{"formula": "ordered PbS0.5Se0.5", "sg": "#129", "case": "applied [100]–[001] shear of +2.25%", "xc": "r²SCAN+rVV10", "remark": "without LO-TO splitting", "highest phonon wavenumber at q = 0 (without LO–TO splitting) [1/cm]": 186}
{"formula": "face-centered cubic nickel", "xc": "rev-vdW-DF2", "elastic-constant Debye temperature T_D [K]": 492.1, "lab value": "Debye temperature 456 K (calorimetric, low-temperature limit)"}
{"formula": "HoB2", "sg": "P6/mmm", "case": "-2% biaxial strain in the (0001) plane", "xc": "r2SCAN", "atomic volume [Å3/atom]": 11, "lab value": "unstrained HoB2 (P6/mmm): volume 11.85 Å³/atom (diffraction)"}
{"formula": "Hf3W5N8", "sg": "#25", "xc": "LDA", "average DOS within approximately ±0.4 eV of the Fermi level [states/eV per atom]": 0.263}